First-principles data

ZrPCl (P3m1), (0001) in-plane biaxial strain of +2.4% by PBE+D3(BJ) (remark: without LO-TO splitting) → highest phonon wavenumber at q = 0 (without LO–TO splitting) 340 cm⁻¹
chalcopyrite ZnGeAs2 (I-42d), +1.5% uniaxial strain along [001] by DFT-LDA (remark: without LO-TO splitting) → highest phonon wavenumber at q = 0 (without LO–TO splitting) 275 cm⁻¹; vs experimental value: unstrained ZnGeAs2 (I-42d): highest zone-centre phonon = 276 cm⁻¹ (room-temperature micro-Raman)
BaPbNb2O6 (P4/mmm) by SevenNet-0 (machine-learned potential) (remark: without LO-TO splitting) → highest phonon wavenumber at q = 0 (without LO–TO splitting) 611 cm⁻¹
Ti3AlGe (Pm-3m) by PET-MAD-S 1.6 (machine-learned potential) (remark: without LO-TO splitting) → highest phonon wavenumber at q = 0 (without LO–TO splitting) 492 cm⁻¹
beta-HgS (F-43m), lattice fixed to that of CdS by Stillinger-Weber (force field) (remark: without LO-TO splitting) → highest phonon wavenumber at q = 0 (without LO–TO splitting) 353 cm⁻¹; vs experimental value: HgS (F-43m): highest zone-centre phonon = 177 cm⁻¹ (film, optical spectra)
KNaO (F-43m) by DFT (PBE) (remark: without LO-TO splitting) → highest phonon wavenumber at q = 0 (without LO–TO splitting) 236 cm⁻¹
Ni4TiSnO8 (F-43m) by DFT (PBEsol) (remark: not the ground state; without LO-TO splitting) → highest phonon wavenumber at q = 0 (without LO–TO splitting) 673 cm⁻¹
BiSbSe2Te (R3m), (0001) in-plane biaxial strain of +2.4% by PBE+D3(BJ) (remark: without LO-TO splitting) → highest phonon wavenumber at q = 0 (without LO–TO splitting) 171 cm⁻¹; vs experimental value: unstrained BiSbSe2Te (R3m): highest zone-centre phonon = 186.6 cm⁻¹ (5 K, polarised Raman scattering)
ScSnInC2 (P-4m2) by PET-OMAD-S (machine-learned potential) (remark: without LO-TO splitting) → highest phonon wavenumber at q = 0 (without LO–TO splitting) 463 cm⁻¹
wurtzite GaAs (P63mc) by r2SCAN meta-GGA (remark: without LO-TO splitting) → highest phonon wavenumber at q = 0 (without LO–TO splitting) 271 cm⁻¹; vs experimental value: GaAs (P63mc): highest zone-centre phonon = 267 cm⁻¹ (nanostructure, Raman scattering at room temperature)
TaSi (Fm-3m) by SevenNet-l3i5 (machine-learned potential) (remark: without LO-TO splitting) → highest phonon wavenumber at q = 0 (without LO–TO splitting) 382 cm⁻¹
CaAl2Si2 (P-3m1), (0001) in-plane biaxial strain of +3% by r2SCAN meta-GGA (remark: without LO-TO splitting) → highest phonon wavenumber at q = 0 (without LO–TO splitting) 350 cm⁻¹
CaLiBi (P4/nmm) by PET-OMat-S (machine-learned potential) (remark: without LO-TO splitting) → highest phonon wavenumber at q = 0 (without LO–TO splitting) 346 cm⁻¹
ordered Al0.75In0.25 (Pm-3m), (111) plane strained biaxially by +1.5%, remaining dimensions unchanged by DFT-LDA (remark: without LO-TO splitting) → highest phonon wavenumber at q = 0 (without LO–TO splitting) 236 cm⁻¹
PdCu2AuSn2 (I4mm) by PET-OMat-S (machine-learned potential) (remark: without LO-TO splitting) → highest phonon wavenumber at q = 0 (without LO–TO splitting) 182 cm⁻¹
ordered TaAs0.5P0.5 (P-6m2), +3% uniaxial strain parallel to [11-20] by DFT (PBEsol) (remark: without LO-TO splitting) → highest phonon wavenumber at q = 0 (without LO–TO splitting) 375 cm⁻¹